Simulation summary

When YB6 (Pm-3m) is calculated with PBEsol, the formation enthalpy is -0.40 eV/atom.
We ran PBE on MnCoB2 (Amm2) and found that its formation enthalpy is -0.40 eV/atom.
We ran PBE on Y2FeIn (P63cm) and found that its formation enthalpy is -0.13 eV/atom.
We ran SevenNet-0 (machine-learned potential) on Ti2CaBaO6 (Amm2) and found that its formation enthalpy is -3.15 eV/atom.
We ran revPBE on orthorhombic Ta3N5 (remark: doubtful: it includes the strain energy of another functional's geometry) and found that its formation enthalpy is -0.87 eV/atom. When Ta3N5 (Cmcm) is measured, the formation enthalpy is -849.8 kJ/mol (powder, high-temperature oxide melt drop solution calorimetry).
When AlBP2 (R3m) is calculated with PBE, the formation enthalpy is -0.23 eV/atom.
When NbTaP2 (Cm) is calculated with PW91 (remark: doubtful: it includes the strain energy of another functional's geometry), the formation enthalpy is -0.99 eV/atom.
We ran LDA on Zr3HfSi4 (Pmma) and found that its formation enthalpy is -0.62 eV/atom.